Computed values

Sr2CaI6, sheet
functional: HISS
computed largest E<sub>g</sub> near the Fermi energy: 5.714 eV
computed energy gap between occupied and unoccupied states: 5.714 eV

CsLi<sub>2</sub>Br<sub>3</sub> [P-4m2], Te-on-Br substitution (Te<sub>Br</sub>) (4-fold site), 1 in 24
functional: DD-PBE0
remark: doubtful
computed largest E<sub>g</sub> near the Fermi energy: 3.114 eV

Al<sub>7</sub>P<sub>6</sub>As [Imm2], neutral P vacancy (V<sub>P</sub>) (site 1 of 3), 28-atom cell
functional: HSE06
remark: doubtful
computed largest E<sub>g</sub> near the Fermi energy: 0.694 eV
total spin moment m<sub>s</sub> of the cell: 0.000 Bohr magnetons
maximum site-projected spin moment: 0.000 Bohr magnetons

FrAsTeO<sub>6</sub> [P312], F-on-O substitution (F<sub>O</sub>), 1 in 18
functional: r2SCAN+rVV10
remark: doubtful: the cell isn't fully relaxed
computed largest E<sub>g</sub> near the Fermi energy: 1.551 eV
computed energy gap between occupied and unoccupied states: 0.739 eV

SrMg<sub>2</sub>F<sub>6</sub> [P-31m], Cu-on-Mg substitution (Cu<sub>Mg</sub>), 1 in 6
functional: LDA+U
computed largest E<sub>g</sub> near the Fermi energy: 3.138 eV
computed energy gap between occupied and unoccupied states: 3.138 eV

Cd<sub>3</sub>SSe<sub>2</sub> [P31m]
functional: SCAN
computed largest E<sub>g</sub> near the Fermi energy: 1.081 eV
computed energy gap between occupied and unoccupied states: 1.081 eV

layered hexagonal MgMoN<sub>2</sub>
functional: LDA
computed largest E<sub>g</sub> near the Fermi energy: 0.736 eV
computed energy gap between occupied and unoccupied states: 0.736 eV

SrZnOTe [P21], In substituting for Zn, 1 in 8
functional: HSE06
computed largest E<sub>g</sub> near the Fermi energy: 1.145 eV
computed energy gap between occupied and unoccupied states: 0.698 eV
total spin moment m<sub>s</sub> of the cell: 1 Bohr magnetons
maximum site-projected spin moment: 0.144 Bohr magnetons

RbCuCl3 [C2/c], neutral Cl vacancy (site 2 of 3), 40-atom cell
functional: HSE06
computed largest E<sub>g</sub> near the Fermi energy: 2.586 eV
computed energy gap between occupied and unoccupied states: 0.089 eV
total spin moment m<sub>s</sub> of the cell: 7 Bohr magnetons
maximum site-projected spin moment: 0.651 Bohr magnetons

Li3ScB2O6 [P21/c], Si substituting for B, 1 in 8
functional: GAM
computed largest E<sub>g</sub> near the Fermi energy: 3.361 eV
computed energy gap between occupied and unoccupied states: 1.010 eV

Na<sub>3</sub>InCl<sub>6</sub> [R-3], Br-on-Cl substitution (Br<sub>Cl</sub>), 1 in 18
functional: AM05
computed largest E<sub>g</sub> near the Fermi energy: 3.331 eV
computed energy gap between occupied and unoccupied states: 3.331 eV

SrP<sub>3</sub> [C2/m], As-on-P substitution (As<sub>P</sub>) (site 2 of 4), 1 in 24
functional: BEEF-vdW
computed largest E<sub>g</sub> near the Fermi energy: 0.504 eV
computed energy gap between occupied and unoccupied states: 0.504 eV

Hf2Ti2S5Se3 [P3m1]
functional: LC-ωPBE
computed largest E<sub>g</sub> near the Fermi energy: 4.817 eV
computed energy gap between occupied and unoccupied states: 4.817 eV

Zn<sub>2</sub>SnSiN<sub>4</sub> [I-4]
functional: HSE06
computed largest E<sub>g</sub> near the Fermi energy: 2.795 eV
computed energy gap between occupied and unoccupied states: 2.795 eV

InAl3N2P2 [Pm], Si substituting for In, 1 in 4
functional: HSE06
computed largest E<sub>g</sub> near the Fermi energy: 0.978 eV
computed energy gap between occupied and unoccupied states: 0.000 eV

ordered In<sub>0.5</sub>Al<sub>0.5</sub>Sb [P-4m2]
functional: evGW0@r2SCAN
computed largest E<sub>g</sub> near the Fermi energy: 1.198 eV
computed energy gap between occupied and unoccupied states: 1.198 eV

rhombohedral lanthanum aluminate
functional: HSE06
computed largest E<sub>g</sub> near the Fermi energy: 5.334 eV
computed energy gap between occupied and unoccupied states: 5.334 eV
experiment: band gap = 5.6 eV (single crystal, optical measurement)

Y6Sc4Al2PN11 [P1]
functional: HSE06
computed largest E<sub>g</sub> near the Fermi energy: 1.224 eV
computed energy gap between occupied and unoccupied states: 1.224 eV

Mg<sub>3</sub>InAlO<sub>6</sub> [R3m]
functional: r2SCAN
computed largest E<sub>g</sub> near the Fermi energy: 3.347 eV
computed energy gap between occupied and unoccupied states: 3.347 eV

wurtzite BP [P63mc], Br substituting for P, 12.5% Br
functional: PBEsol
remark: doubtful: the cells may differ in a second way, such as a distortion that only some of them made, so their differences needn't come from the stated change
computed largest E<sub>g</sub> near the Fermi energy: 1.476 eV
computed energy gap between occupied and unoccupied states: 1.476 eV
experiment: undoped BP (zinc blende, F-43m): band gap = 2.0 eV

Zn3GaAlN4 [Cc], Ge substituting for Al, 16.7% Ge
functional: HSE06
computed largest E<sub>g</sub> near the Fermi energy: 1.743 eV
computed energy gap between occupied and unoccupied states: 0.000 eV

Ge2Bi2Te5 [R3m]
functional: HSE06
computed largest E<sub>g</sub> near the Fermi energy: 0.448 eV
computed energy gap between occupied and unoccupied states: 0.448 eV

Cs<sub>2</sub>Pt<sub>3</sub>Te<sub>4</sub> [Fmmm], neutral Cs vacancy (V<sub>Cs</sub>), 36-atom cell
functional: HSE06
computed largest E<sub>g</sub> near the Fermi energy: 1.619 eV
computed energy gap between occupied and unoccupied states: 0.000 eV

AgGeAsO<sub>5</sub> [C2/c], neutral As on the Ge site (As<sub>Ge</sub>), 32-atom cell
functional: r2SCAN+D3(BJ)-ATM
computed largest E<sub>g</sub> near the Fermi energy: 1.071 eV
computed energy gap between occupied and unoccupied states: 0.000 eV

LaTaN<sub>2</sub>O [Pmc2<sub>1</sub>], neutral Ta vacancy (V<sub>Ta</sub>), 40-atom cell
functional: PBE0
remark: doubtful: the moment doesn't fit the electron count, so bands are partly filled on this k-mesh
computed largest E<sub>g</sub> near the Fermi energy: 0.509 eV
computed energy gap between occupied and unoccupied states: 0.000 eV
total spin moment m<sub>s</sub> of the cell: 4 Bohr magnetons
maximum site-projected spin moment: 1.038 Bohr magnetons
experiment: undoped LaTaN2O (phase not stated): optical gap = 2.0 eV (powder, diffuse reflectance onset)

Pt<sub>2</sub>SSe<sub>2</sub>Te [P2<sub>1</sub>]
functional: revPBE0
computed largest E<sub>g</sub> near the Fermi energy: 2.479 eV
computed energy gap between occupied and unoccupied states: 2.479 eV

ScGa<sub>4</sub>AlN<sub>6</sub> [P3m1], neutral N vacancy (V<sub>N</sub>) (site 4 of 6), 36-atom cell
functional: r2SCAN
computed largest E<sub>g</sub> near the Fermi energy: 1.152 eV
computed energy gap between occupied and unoccupied states: 0.691 eV

Mg<sub>2</sub>InPN<sub>4</sub> [Pmn2<sub>1</sub>], Hg-on-In substitution (Hg<sub>In</sub>), 1 in 8
functional: HSE06
computed largest E<sub>g</sub> near the Fermi energy: 1.868 eV
computed energy gap between occupied and unoccupied states: 1.027 eV
total spin moment m<sub>s</sub> of the cell: 1 Bohr magnetons
maximum site-projected spin moment: 0.448 Bohr magnetons

Cd<sub>2</sub>P<sub>3</sub>I [C2/c], Br-on-I substitution (Br<sub>I</sub>), 1 in 6
functional: HISS
computed largest E<sub>g</sub> near the Fermi energy: 2.177 eV
computed energy gap between occupied and unoccupied states: 2.177 eV
experiment: undoped Cd2P3I (C2/c): band gap = 1.74 eV (powder)

HfAsO<sub>4</sub>F [C2/m], N-on-O substitution (N<sub>O</sub>) (site 1 of 3), 1 in 16
functional: HSE06
computed largest E<sub>g</sub> near the Fermi energy: 2.851 eV
computed energy gap between occupied and unoccupied states: 2.851 eV
total spin moment m<sub>s</sub> of the cell: 1 Bohr magnetons
maximum site-projected spin moment: 0.642 Bohr magnetons

Sb<sub>2</sub>S<sub>3</sub> (antimony trisulfide) [P-1]
functional: DD-r2SCANH
computed largest E<sub>g</sub> near the Fermi energy: 2.928 eV
computed energy gap between occupied and unoccupied states: 2.928 eV
experiment: Sb2S3 (orthorhombic, Pnma): band gap = 1.7 eV (300 K)

beta-B<sub>3</sub>Si, Co-on-B substitution (Co<sub>B</sub>) (site 4 of 4), 1 in 48
functional: HSE06
computed largest E<sub>g</sub> near the Fermi energy: 1.705 eV
computed energy gap between occupied and unoccupied states: 1.705 eV
experiment: undoped B3Si (Imma): band gap = 2.0 eV (diffuse reflectance)